DFT (LDA) predicts that Pd2Si (P-62m) has a longitudinal sound velocity of 5.51 km s⁻¹, a transverse acoustic velocity of 2.47 km s⁻¹ and a θ_D of 339 K. In the lab, it shows a Debye temperature of 337 K (calorimetric, low-temperature specific heat).

DFT-r2SCAN gives Tl (P63/mmc) a longitudinal sound velocity of 1.89 km s⁻¹, a transverse acoustic velocity of 0.719 km s⁻¹ and a θ_D of 76.0 K. As measured, Tl (P63/mmc) has a longitudinal speed of sound of 1630 m/s (293 K), a transverse speed of sound of 480 m/s, or 0.48 km/s and a Debye temperature of 78.5 K (low-temperature value).

r2SCAN+rVV10 gives Na (Im-3m) a longitudinal sound velocity of 3.40 km s⁻¹, a transverse acoustic velocity of 1.70 km s⁻¹ and a θ_D of 158 K. When it is measured, the longitudinal speed of sound is 3.305 km/s, the transverse speed of sound is 1620 m/s and the Debye temperature is 158 K (low temperature limit).

revPBE predicts that zinc-blende ZnS has a longitudinal sound velocity of 5.23 km s⁻¹, a transverse acoustic velocity of 2.88 km s⁻¹ and a θ_D of 344 K. When ZnS (F-43m) is measured, the longitudinal speed of sound is 5.36 km/s (sphalerite), the transverse speed of sound is 2.776 km/s (295 K, Voigt-Reuss-Hill average of measured elastic constants) and the Debye temperature is 329 K (zinc blende, from elastic constants).

DFT-PBE gives hcp Ti a longitudinal sound velocity of 6.20 km s⁻¹, a transverse acoustic velocity of 3.23 km s⁻¹ and a θ_D of 415 K. Experimentally, it has a longitudinal speed of sound of 6130 m/s, or 6.13 km/s (293 K), a transverse speed of sound of 3.12 km/s and a Debye temperature of 420 K (hcp, determined near 4 K).

rev-vdW-DF2 gives rock-salt VO (Fm-3m) a longitudinal sound velocity of 7.56 km s⁻¹, a transverse acoustic velocity of 4.20 km s⁻¹ and a θ_D of 631 K. In experiments on it, the Debye temperature is 614 K.

rev-vdW-DF2 gives PbF2 (Fm-3m) a longitudinal sound velocity of 3.63 km s⁻¹, a transverse acoustic velocity of 1.72 km s⁻¹ and a θ_D of 221 K. In the lab, it shows a longitudinal speed of sound of 3.407 km/s (fluorite, 298 K, Hill average of single-crystal elastic constants, resonance), a transverse speed of sound of 1.7 km/s (fluorite, 298 K, Hill average of single-crystal elastic constants, resonance) and a Debye temperature of 219 K (cubic).

r2SCAN+D3 predicts that tetragonal TlSe (I4/mcm) has a longitudinal sound velocity of 2.42 km s⁻¹, a transverse acoustic velocity of 1.33 km s⁻¹ and a θ_D of 144 K. As measured, it has a Debye temperature of 180 K (tetragonal).

DFT-PBEsol gives CeNi2Al3 (P6/mmm) a longitudinal sound velocity of 6.15 km s⁻¹, a transverse acoustic velocity of 3.60 km s⁻¹ and a θ_D of 473 K.

DFT-r2SCAN predicts that Nb2CAs MAX phase (P63/mmc) has a longitudinal sound velocity of 7.03 km s⁻¹, a transverse acoustic velocity of 4.06 km s⁻¹ and a θ_D of 549 K. In experiments on it, the Debye temperature is 520 K (211 MAX phase, calorimetric).

rev-vdW-DF2 gives Ti3AlC2 MAX phase a longitudinal sound velocity of 8.87 km s⁻¹, a transverse acoustic velocity of 5.52 km s⁻¹ and a θ_D of 777 K. In experiments on it, the longitudinal speed of sound is 8.88 km/s (polycrystal, ultrasonic pulse-echo), the transverse speed of sound is 5.44 km/s (polycrystal, ultrasonic pulse-echo) and the Debye temperature is 758 K (312 MAX phase, from elastic constants).

vdW-DF2 gives rock-salt KBr (Fm-3m) a longitudinal sound velocity of 3.23 km s⁻¹, a transverse acoustic velocity of 1.80 km s⁻¹ and a θ_D of 172 K. Experimentally, it has a longitudinal speed of sound of 3.051 km/s (rock salt, single crystal, 300 K, Hill average of single-crystal constants, ultrasonic pulse), a transverse speed of sound of 1.696 km/s (rock salt, single crystal, 300 K, Hill average of single-crystal constants, ultrasonic pulse) and a Debye temperature of 177 K (rock salt).

RPBE gives EuZn2P2 (P-3m1) a longitudinal sound velocity of 4.49 km s⁻¹, a transverse acoustic velocity of 2.68 km s⁻¹ and a θ_D of 321 K.

DFT (LDA) gives cubic BP a longitudinal sound velocity of 11.4 km s⁻¹, a transverse acoustic velocity of 7.42 km s⁻¹ and a θ_D of 1076 K. Experiment gives it a Debye temperature of 1025 K (zincblende).

revPBE+D3 gives TiRh3 (Pm-3m) a longitudinal sound velocity of 6.52 km s⁻¹, a transverse acoustic velocity of 3.73 km s⁻¹ and a θ_D of 512 K. Experimentally, it has a Debye temperature of 526 K (calorimetric).

revTPSS predicts that CdO (Fm-3m) has a longitudinal sound velocity of 5.04 km s⁻¹, a transverse acoustic velocity of 2.42 km s⁻¹ and a θ_D of 344 K. In experiments on CdO (Fm-3m), the Debye temperature is 450 K.